First-principles data

Compound  Space group  Case  Theory  Remark  Highest Γ-point phonon frequency [1/cm]  measured
B2NAs  P-4m2, No. 115  -  PET-OMAD-S (machine-learned potential)  without LO-TO splitting  825  -
TiV2CN2  P-6m2, No. 187  -  GGA-PBEsol  without LO-TO splitting  700  -
zinc-blende BAs  -  +1.5% biaxial strain in the (001) plane  GGA-PBEsol  without LO-TO splitting  680  unstrained BAs (zinc blende, F-43m): highest zone-centre phonon 698 cm⁻¹ (single crystal, 294 K, Raman spectroscopy)
cesium platinum carbide (Cs2PtC2)  P-3m1, No. 164  -  PET-OMAD-S (machine-learned potential)  without LO-TO splitting  1788  highest zone-centre phonon 1835 cm⁻¹ (powder, Raman)